DFT results

QSGW predicts that AlIn₃Si₂S₂ [C2] has a calculated band gap of 1.83 eV.

HSE06 hybrid DFT gives Zr₈AgAuIn₂ [C2/m] (+3% biaxial strain in the (001) plane, other dimensions held) a calculated band gap of 0.00 eV.

HISS predicts that CsSn₂F₅ [I4/mmm] (on the lattice of CsPb2F5) has a calculated band gap of 4.33 eV.

HSE12s predicts that Si3C [P-3m1] (+1% uniaxial strain along [11-20]) has a calculated band gap of 0.00 eV.

r2SCAN meta-GGA gives Fe₃PtB₂ [Fmm2] (on the lattice of Fe3NiB2) a calculated band gap of 0.00 eV.

HSE12 predicts that AuBiTe2 [R-3m] (on the lattice of InBiTe2) has a calculated band gap of 0.00 eV.

As measured, YTaO4 (C2/c) at ambient pressure has an optical gap of 5.0 eV (single crystal, absorption edge from Tauc plots of polarized transmittance). DSH predicts that M-yttrium orthotantalate (at 3 GPa) has a calculated band gap of 6.84 eV.

CAM-B3LYP gives HfSnS₄ [P3̄m1] (+1.5% biaxial strain in the (0001) plane, other dimensions held) a calculated band gap of 4.79 eV.

optB88-vdW predicts that CdCN₂ (cadmium carbodiimide) [R3̄m] has a calculated band gap of 2.32 eV.

DD-RSH-CAM predicts that Y₃ScO₆ [R3̄] has a calculated band gap of 7.66 eV.

HSE06 hybrid DFT predicts that Zn₂Ga₃AlO₈ [R3̄m] (+3% biaxial strain in the (0001) plane, other dimensions held) has a calculated band gap of 4.24 eV.

DFT (PBEsol) predicts that ordered K₀.₅Na₀.₅F [R3̄m] has a calculated band gap of 3.88 eV.

rSCAN gives KBiSTe [R3m] a calculated band gap of 1.71 eV.

HSE12s gives Cd2Zn5S7 [R3m] a calculated band gap of 2.68 eV.

DFT-LDA predicts that CsRbNa2S2 [P4mm] has a calculated band gap of 2.40 eV.

DFT-LDA gives Ca₄Cl₅F₃ [Pm] a calculated band gap of 4.67 eV.

HSE06 hybrid DFT predicts that CsKWO2F4 [Cm] (+3% biaxial strain in the (001) plane, other dimensions held) has a calculated band gap of 4.81 eV.

DFT (PBEsol) predicts that AgCd2AlO4 [I-42m] has a calculated band gap of 0.00 eV.

HSE06 hybrid DFT gives BaSr₂Ga [P4/mmm] a calculated band gap of 0.00 eV.

HSE06 hybrid DFT gives ordered Sn₀.₅Si₀.₅O₂ [P222₁] a calculated band gap of 4.76 eV.

In experiments on unstrained TaGe2 (C40, P6222), the band gap is 0 eV (a metal, no gap). HISS gives TaGe2 [I4/mmm] (on the lattice of MoGe2) a calculated band gap of 0.00 eV.

HSE06 hybrid DFT gives B3NP2 [Imm2] a calculated band gap of 1.53 eV.

PBEsol+SOC gives Mn3GaN [P4/mmm] (remark: not the ground state) a calculated band gap of 0.00 eV.

When unstrained GeS (orthorhombic distorted rocksalt, Pnma) is measured, the band gap is 1.7 eV. DD-RSH-CAM gives orthorhombic germanium(II) sulfide (+4.5% shear strain between [010] and [100]) a calculated band gap of 1.69 eV.